Calculated properties

* Ba3Sr2Ti5O15 in C2/m, geometry optimized with r2SCAN: G₀W₀@PBE calculated least direct gap 3.42 eV [measured: Ba0.6Sr0.4TiO3 (alloy, Pm-3m): smallest direct gap = 3.55 eV (film, optical transmission)]
* ordered Mg0.2Cd0.8Te in I-4m2: r2SCAN+SOC undoped Seebeck coefficient (a, 600 K) -709 μV/K, undoped Seebeck coefficient (c, 600 K) -816 μV/K
* ZnMn2O6 in P-31m: r2SCAN+U elastic constant (C44) 19.6 GPa
* Tb/AlN(000-1): r2SCAN meta-GGA interface energy 0.06 J/m²